Simulation summary

When NbO2F [Cc] is calculated with r2SCAN meta-GGA, the computed smallest valence-to-conduction band separation at the same k-point is 3.36 eV. In the lab, NbO2F (alloy, Pm-3m) shows a band gap of 3.1 eV (diffuse reflectance).
When orthorhombic beryllium aluminate [Pnma] is calculated with HSE06 hybrid DFT, the computed smallest valence-to-conduction band separation at the same k-point is 8.38 eV, the mass density is 3.72 g/cm³ and the decomposition energy ΔEd (compound minus competing phases) is -17 meV atom⁻¹. Measurements on it find a band gap of 9.0 eV (single crystal, 300 K, estimate from VUV reflection and luminescence excitation spectra) and a density of 3.72 g/cm³ (chrysoberyl).